ZrWHf2N4 in P-3m1; PET-OMat-S (machine-learned potential); Hill shear modulus 125.1 GPa; polycrystalline Young's modulus (Hill) 322.4 GPa; elastic constant C11 392.1 GPa; elastic constant C12 131.3 GPa; elastic constant C13 195.6 GPa; elastic constant C33 490.7 GPa
CdTe (cadmium(II) telluride); bond-order (force field); V/N 34.1 Å³ per atom; vs observed: volume = 34.01 Å³/atom (diffraction)
Cd2BiCl in R3m, on the lattice of Hg2BiCl; DFT (PBE); D(E) averaged from about 0.2 eV below to about 0.2 eV above E_F 0.213 states/eV per atom
Ni11CdO16 in P-4m2; PBE+U; net magnetic moment μ 0.07 μB/atom
SnSiC2 in R3m; SevenNet-l3i5 (machine-learned potential); ΔE_f 0.41 eV per atom
ordered ScTa0.5Nb0.5O4 in P2, uniaxial strain ε = -1.2% along [100]; DFT (PBEsol); cell length a 4.750 Å; lattice constant b 5.706 Å; cell parameter along the c axis 5.111 Å; density ρ 5.895 g cm⁻³; average nearest-neighbor distance 1.947 Å; shortest Ta nearest-neighbour distance 1.899 Å
rock-salt barium monotelluride; DFT-LDA; calculated bandgap energy 1.32 eV
Ta5NbSb2 in P-4m2; DFT-LDA; D(E) averaged from about 0.2 eV below to about 0.2 eV above E_F 0.383 states/eV per atom
Rb2YAuCl6 in Fm-3m; SevenNet-0 (machine-learned potential); V/N 31.3 Å³ per atom
ordered Mg0.5Zn0.5O in R-3m, uniaxial strain ε = +4.5% along [0001]; DFT (PBE) (remark: without LO-TO splitting); highest optical phonon frequency at Γ 500 cm^-1
FeAsS in P21/c, -1.5% biaxial strain in the (001) plane; r2SCAN meta-GGA (remark: doubtful); hole effective mass (harmonic mean over directions) 1.506 m₀
Li2MnCoP2 in P-4m2, -1% biaxial strain in the (001) plane; DFT (PBE); calculated bandgap energy 0.00 eV